First-principles data

1. ordered Ga0.25Sc0.75N in No. 25, at 4 GPa: HSE06 calculated band gap Eg 2.22 eV
2. ordered K0.5Li0.5Te in No. 194, at 3 GPa: LDA calculated band gap Eg 0.00 eV
3. cesium lead iodide in No. 221, on the lattice of RbPbI3: GW (G0W0 from PBE) calculated band gap Eg 1.88 eV
4. LiYInP2 in No. 47: LAK calculated band gap Eg 0.00 eV
5. cesium calcium hydride in No. 221, +2% biaxial strain in the (111) plane, other dimensions held: HSE06@PBE calculated band gap Eg 4.25 eV
6. RuMn3O8 in Pm: PBEsol (remark: not the ground state; doubtful) calculated band gap Eg 0.00 eV
7. monoclinic zirconia in No. 14, +1.6% biaxial strain in the (010) plane: PBE0@PBE calculated band gap Eg 6.41 eV [measured: unstrained ZrO2 (P21/c): band gap 5.5 eV]
8. bromide of Millon's base in No. 160: PBE+D4 calculated band gap Eg 0.00 eV
9. cubic perovskite cesium cadmium chloride, +1.5% biaxial strain in the (001) plane: PBEsol calculated band gap Eg 1.59 eV [measured: unstrained CsCdCl3 (P63/mmc): optical gap 4.75 eV (optical absorption)]
10. Cu2CdSnO4 in No. 164: PBEsol+D3(BJ) calculated band gap Eg 0.00 eV
11. ordered CdS0.5Se0.5 in No. 115: HSEsol calculated band gap Eg 1.66 eV
12. BaCaHf2O6 in No. 25, at 6 GPa: HSE06@PBE calculated band gap Eg 5.64 eV
13. InGaS2, sheet: HSE06@PBE calculated band gap Eg 2.73 eV
14. Mn3SeO6 in No. 146: PBEsol calculated band gap Eg 0.39 eV
15. indium phosphide: PBEsol0 calculated band gap Eg 1.98 eV [measured: band gap 1.3 eV (300 K)]
16. Ba2ScTaO6 in No. 123, -3.6% biaxial strain in the (001) plane: LDA calculated band gap Eg 0.99 eV [measured: unstrained Ba2ScTaO6 (Fm-3m): band gap 4.66 eV (powder, diffuse reflectance)]
17. CaPbS2 in No. 123: PBE calculated band gap Eg 0.77 eV
18. SnGeSb4Te8, sheet, -1% uniaxial strain along a shortest lattice vector: rev-vdW-DF2 calculated band gap Eg 0.53 eV
19. B-Ta2O5 in C2/c, +6.75% shear strain between [001] and [010]: HSE06@PBE calculated band gap Eg 4.98 eV [measured: Ta2O5 (phase not stated): band gap 4.0 eV (n-type)]
20. perovskite SrTaNO2, +3% biaxial strain in the (100) plane: PBE+SOC calculated band gap Eg 0.91 eV [measured: unstrained SrTaNO2 (perovskite, I4/mcm): optical gap 2.2 eV (diffuse reflectance)]
21. lithium bismuthide in No. 194, +0.8% uniaxial strain along [11-20]: HSE06@PBE calculated band gap Eg 0.82 eV [measured: unstrained Li3Bi (Fm-3m): band gap 0.7 eV (thermal gap)]
22. GST124, nanosheet: PBEsol calculated band gap Eg 0.34 eV
23. CuAu-type In0.5Ga0.5P: GW (G0W0 from LDA) calculated band gap Eg 1.51 eV [measured: In0.5Ga0.5P (phase not stated): band gap 1.83 eV (p-type layer in tandem cell)]
24. wurtzite gallium phosphide: GW (G0W0 from PBE) calculated band gap Eg 2.02 eV [measured: GaP (P63mc): band gap 2.19 eV (nanostructure, film, 10 K, photoluminescence excitation)]
25. Cd3S2Te in No. 156: HSE06 calculated band gap Eg 0.69 eV
26. ZnSiS3, nanosheet, on the lattice of CdSiS3: HSE06 calculated band gap Eg 0.00 eV
27. Ti3Co2Al2 in No. 12, +0.75% biaxial strain in the (001) plane: PBE calculated band gap Eg 0.00 eV
28. Cu2InGaO4 in No. 58, -1% biaxial strain in the (100) plane: LDA calculated band gap Eg 0.48 eV
29. ordered Hf0.6Zr0.4C in No. 166: PW91 calculated band gap Eg 0.00 eV
30. ordered Al0.5In0.5N in No. 8, +1.5% biaxial strain in the (001) plane: PBEsol calculated band gap Eg 1.18 eV [measured: Al0.5In0.5N (alloy, wurtzite, P63mc): optical gap 2.56 eV (film, sputtered on sapphire, degenerate n-type 10^20-10^21 cm-3, Burstein-Moss shifted)]
31. α-quartz-type gallium arsenate, -2.4% uniaxial strain along [11-20]: HSE06@PBE calculated band gap Eg 5.13 eV
32. Bi2STe2, sheet: PBE0@PBE calculated band gap Eg 2.16 eV